Calculated properties

* TaFePt6 (P4/mmm): r²SCAN n(Ta 5d) per atom summed over filled states 3.8, centroid of the occupied Ta 5d PDOS (EF = 0) -4.30 eV, n(Fe 3d) per atom summed over filled states 6.3, centroid of the occupied Fe 3d PDOS (EF = 0) -4.31 eV, n(Pt 5d) per atom summed over filled states 9.0, centroid of the occupied Pt 5d PDOS (EF = 0) -4.00 eV
* trigonal Tl3Fe2PaO6 (P-3m1): r2SCAN+U formation energy relative to the convex hull 131 meV atom⁻¹, ρ_calc 7.28 g cm⁻³, DFT+SOC formation energy -1.813 eV per atom
* orthorhombic Sr2ScSb2 (Ibam): r2SCAN+rVV10 Vzz at the Sr nucleus 2.06 ×10²¹ V/m², electric field gradient asymmetry η at the strontium nucleus 0.43, size of the Sr NMR quadrupolar coupling CQ 15.2 MHz, highest pure quadrupole resonance frequency of strontium 2.49 MHz, Vzz at the Sc nucleus -3.26 ×10²¹ V/m², electric field gradient asymmetry η at the scandium nucleus 0.68
* orthorhombic YHf3Ir2 (Pmc21): r²SCAN bare plasma frequency ωpl 2.44 eV, Fermi-surface rms average of vF 2.39 ×10⁵ m/s, ρλ 21.9 ×10⁻¹⁶ Ω m², min. plasma freq. 2.03 eV, largest principal value of ωp 2.98 eV, ρ0λ along the best axis 15.1 ×10⁻¹⁶ Ω m²
* orthorhombic TiNiB3 (Cmcm): r²SCAN bare plasma frequency ωpl 3.35 eV, Fermi-surface rms average of vF 3.40 ×10⁵ m/s, ρλ 16.2 ×10⁻¹⁶ Ω m², min. plasma freq. 3.19 eV, largest principal value of ωp 3.46 eV, ρ0λ along the best axis 15.3 ×10⁻¹⁶ Ω m²
* trigonal CsKSiF6 (P312): r²SCAN formation energy relative to the convex hull 60 meV atom⁻¹, energy of cohesion 4.64 eV per atom, ρ_calc 2.89 g cm⁻³
* tetragonal C10H6Cl6CoN2 (P-4b2): r2SCAN+rVV10 shifted to the HSE06 gap refractive index perpendicular to the c axis at 589 nm 1.88, refractive index nc at 589 nm 1.66
* monoclinic Cs2Sn3Cl8 (C2/m), Sn-119 Moessbauer spectrometry: r2SCAN+rVV10 average isomer shift relative to CaSnO3 or SnO2 4.13 mm/s
* cubic Sr2NiWO6 (Fm-3m): HSE calculated energy band gap 4.5 eV [expt.: Sr2NiWO6 (I4/m): optical gap = 3.17 eV (from a Tauc plot for direct transitions, at room temperature, by diffuse reflectance, on a powder)]
* ReOs3 (P63/mmc): r²SCAN (ρλ)_max (worst transport axis) 14.9 ×10⁻¹⁶ Ω m²
* orthorhombic Zn3Ga2Al3 (Immm): r²SCAN 11 component of the elastic stiffness tensor in Voigt notation 128 GPa, 12 component of the elastic stiffness tensor in Voigt notation 57.1 GPa, 13 component of the elastic stiffness tensor in Voigt notation 54.1 GPa, 22 component of the elastic stiffness tensor in Voigt notation 120 GPa, 23 component of the elastic stiffness tensor in Voigt notation 67.8 GPa, 33 component of the elastic stiffness tensor in Voigt notation 126 GPa
* orthorhombic FeAl3 (Cmcm): r²SCAN 44 component of the elastic stiffness tensor in Voigt notation 70.4 GPa, 55 component of the elastic stiffness tensor in Voigt notation 113 GPa, 66 component of the elastic stiffness tensor in Voigt notation 109 GPa